DFT results

DFT (LDA) predicts that Sn substituting for Ga (site 2 of 2) in InGa2AlAs4 (space group P1) (1 in 8) has a unit-cell edge length a of 4.070 angstrom, a cell parameter along the b axis of 7.064 angstrom, a c lattice constant of 7.076 angstrom, a mean dopant-site bond length (CN = 4) of 2.608 angstrom and a lattice volume change on a per-atom basis of 2.289 %.

DFT-PBEsol predicts that ordered Ge₀.₂₅Si₀.₇₅ (space group No. 25) has a unit-cell edge length a of 3.884 angstrom, a cell parameter along the b axis of 11.65 angstrom and a c lattice constant of 5.477 angstrom.

DFT-PBE predicts that CuSe (space group No. 194) has a unit-cell edge length a of 3.872 angstrom, a c lattice constant of 5.328 angstrom, a mass per unit volume of 6.842 g/cm³, an average nearest-neighbor distance of 2.602 angstrom and a minimum nearest-neighbour distance of 2.602 angstrom. In the lab, CuSe (klockmannite (α), P63/mmc) shows a density of 5.99 g/cm³.

rev-vdW-DF2 gives α-GeSe (space group No. 62) a unit-cell edge length a of 11.07 angstrom, a cell parameter along the b axis of 3.898 angstrom, a c lattice constant of 4.372 angstrom, a mass per unit volume of 5.336 g/cm³, an average nearest-neighbor distance of 2.584 angstrom and an average layer-to-layer distance of 5.537 angstrom. Experimentally, it has a = 10.818, b = 3.833, c = 4.388 Å (powder XRD, on the paper's own axes) and a density of 5.52 g/cm³ (orthorhombic).

DFT-PBEsol gives an Au-for-Cu substitution (Au_Cu) (next to 8 Al, 5 Cu and 1 Ir) in IrCu₅Al₆ (space group No. 47) (on 1 of 10 sublattice sites) a unit-cell edge length a of 2.970 angstrom, a cell parameter along the b axis of 6.038 angstrom, a c lattice constant of 8.847 angstrom, a mean dopant-site bond length (CN = 14) of 2.798 angstrom and a lattice volume change on a per-atom basis of 1.985 %.

DFT-PBEsol gives a Bi-for-Te substitution (Bi_Te) in ordered Hg₀.₅Zn₀.₅Te (space group No. 115) (12.5% Bi doping) a unit-cell edge length a of 4.411 angstrom, a c lattice constant of 6.423 angstrom, a mean dopant-site bond length (CN = 4) of 2.732 angstrom and a lattice volume change on a per-atom basis of 0.450 %.

DFT-PBEsol predicts that YAgTe₂ (space group No. 113) has a unit-cell edge length a of 6.902 angstrom, a c lattice constant of 4.702 angstrom, a mass per unit volume of 6.701 g/cm³, an average nearest-neighbor distance of 2.882 angstrom and a minimum nearest-neighbour distance of 2.856 angstrom. As measured, it has a = 7.126 Å and a density of 6.45 g/cm³ (tetragonal, AgGdTe2 type, X-ray).

DFT-PBE gives R8 Si (space group No. 148) a unit-cell edge length a of 9.454 angstrom and a c lattice constant of 5.669 angstrom.